Simulation summary

ordered Ba2MgSb1.5As0.5 (Cm) was studied in PET-MAD-S 1.6 (machine-learned potential), where its bulk modulus B equals 33 GPa.
Within PET-MAD-S 1.6 (machine-learned potential), Ga3Pt2 (P-3m1) is found to have a mean atomic volume of 16.4 Å³ per atom. Experiment gives Ga3Pt2 (P-3m1) a volume of 15.95 Å³/atom (diffraction).
Within r2SCAN meta-GGA, B-Ta2O5 (C2/c) (-1.5% biaxial strain in the (001) plane) is found to have a distance from oxygen to the furthest atom in its first coordination sphere of 2.177 Å and an out-of-plane strain normal to (001) of 1.195 %.
Within DSH, NaCsSeO4 (I-4) is found to have a calculated smallest valence-to-conduction band gap at the same k-point of 9.273 eV.
Within DFT (PBEsol), TaRhPt (P63/mmc) is found to have a wavenumber of the lowest-lying optical phonon at the Brillouin zone centre (negative if imaginary) of 77.04 cm⁻¹.
Al2GaP3 (P3m1) was studied in r2SCAN meta-GGA, where its calculated bandgap energy equals 1.87 eV.
Within DFT (PBEsol), Hf3ZrO8 (P2/m) is found to have a hole conductivity effective mass (directional harmonic mean) of 2.053 m₀, a Voigt–Reuss–Hill shear modulus of 100.8 GPa, a modulus of elasticity (Hill average) of 262.1 GPa, a Poisson's ratio (Voigt–Reuss–Hill average) of 0.300 and a longitudinal wave speed c_L in a polycrystal of 6.511 km s⁻¹.
Within DFT (PBEsol), Rb2K2BeAsP (R3m) (uniaxially strained by -1% along [11-20]) is found to have a mean atomic volume of 34.2 Å³ per atom.